First-principles data

According to PET-OMAD-S (machine-learned potential), SnTe in R3m has a V/N of 31.0 Å^3/atom. Experimentally, SnTe (Fm-3m) has a volume of 31.55 Å³/atom (diffraction).
According to LDA, Hf4CoAg in P4/mmm has a V/N of 17.8 Å^3/atom.
According to r2SCAN, Ru2Ti2C3N in Cmmm has a V/N of 10.1 Å^3/atom.
At the HSE06 level, AuCa2 in Cmce shows a V/N of 34.6 Å^3/atom.
According to PBEsol, Ga2TeSSe in Cc has a V/N of 28.1 Å^3/atom.
According to OFR2, Ni2Mn in Fd-3m (remark: not the ground state) has a V/N of 11.8 Å^3/atom.
According to PBEsol, Pd2ScSb in I4/mmm has a V/N of 17.3 Å^3/atom.
According to LDA, Zn3LaAg2 in P6/mmm has a V/N of 17.9 Å^3/atom.
According to r2SCAN+D3(BJ)-ATM, Ag2GeTeO6 in R3 has a V/N of 12.8 Å^3/atom.
At the SevenNet-0 (machine-learned potential) level, CdSiF6 in R-3 (+2% biaxial strain parallel to (10-10)) shows a V/N of 14.0 Å^3/atom.
According to PET-OMat-S (machine-learned potential), NiCN2 in P-6m2 has a V/N of 9.8 Å^3/atom. In experiments on NiCN2 (P63/mmc), the volume is 9.98 Å³/atom (293 K, diffraction).
At the TM level, TiNb2CN2 in I4mm shows a V/N of 10.5 Å^3/atom.